Calculated properties

| Crystal | Symmetry | System | Functional | Result | lab value |
|---|---|---|---|---|---|
| ordered In₀.₅Al₀.₅Bi | P4̄m2 | - | r2SCAN+rVV10 | volume 34.7 Å³ per atom | - |
| Mg₂SnSe₄ | Pnma | - | DD-r2SCANH with spin-orbit coupling | excess of the least direct gap over the band gap by DD-r2SCANH 0.08 eV | - |
| MgAuZn2 | P63mc | - | GGA-PBEsol | net magnetic moment 0.00 μB per atom | - |
| Sc₂Al | P6₃/mmc | - | r²SCAN | bulk modulus 74 GPa | - |
| BiIn2Te3 | Immm | (010) surface | RPBE | work function 4.23 eV | - |
| Ag₂Cd(CO₃)₂ | R3̄ | - | HSE06 | formation energy -1.05 eV per atom | - |
| BaPt | P6₃/mmc | - | rev-vdW-DF2 | volume 30.1 Å³ per atom | volume = 30.01 Å³/atom (293 K, diffraction) |
| CuNiO₂ (100) | C2/m | - | r2SCAN+U | adsorption energy of H on an anion -0.15 eV | - |
| Sr₃Zn₂Sb₄ | C2/m | - | HSE06 | theoretical band gap 0.00 eV | - |
| alpha-sodium metavanadate (110) | - | - | r2SCAN+rVV10 | surface energy 0.45 J/m² | - |
| Hf3NbO | Pm-3m | - | r²SCAN | density 12.24 g/cm³; energy above competing phases 80 meV/atom; cohesive energy 6.81 eV/atom; states at Fermi level 0.48 per eV per atom | - |
| Y5GeTe4 | I4/m | - | r2SCAN+rVV10 | shear modulus 37 GPa; Young's modulus 93 GPa | - |
| BaZnO₂ (barium zincate) | P3₁21 | - | HSE06 | theoretical least direct gap 3.96 eV | - |
| HfTaGaC (0001) | P3̄m1 | - | r²SCAN | adsorption energy of O by r2SCAN -3.834 eV | - |
| In₅As₃S₃ | Cm | - | DD-r2SCANH with spin-orbit coupling | excess of the least direct gap over the band gap by DD-r2SCANH 0.00 eV | - |
| Bi₂SeS₂ | R3m | - | r2SCAN+D4 | formation energy -0.43 eV per atom | - |
| Ba3BiAs4 | Immm | - | r2SCAN+rVV10 | bulk modulus 43 GPa | - |
| K₂Hf₂O₅ | Pnna | - | r²SCAN | bulk modulus 96 GPa | - |
| Al₂S₃ (aluminum sulfide) | R3̄c | - | G0W0 from r2SCAN | theoretical least direct gap by G0W0 with spin-orbit coupling 4.19 eV; theoretical excess of the least direct gap over the band gap by G0W0 with spin-orbit coupling 0.32 eV | - |
| chalcopyrite silver indium sulfide | - | - | the study of doping limits (r2SCAN+rVV10, against HSE06's band edges) | n-type doping limit below the conduction-band bottom -0.08 eV; p-type doping limit above the valence-band top 0.09 eV | - |
| MgHgZn2S4 | I-42m | - | r2SCAN+rVV10 | volume 21.5 Å³ per atom | - |
| sapphire (alumina) | - | - | DD-RSH-CAM | theoretical band gap 10.06 eV | band gap = 9.25 eV (sapphire) |
| ZnAs2 | P21/c | - | HSE06 with spin-orbit coupling where it matters, averaged at 300 K, over all directions | mean hole mass in HSE06 0.35 mₑ | hole mass = 2.45 m_e (monoclinic) |
| Fe₂Co₂Ge (112̄0) | R3̄m | - | r²SCAN | surface energy 2.12 J/m² | - |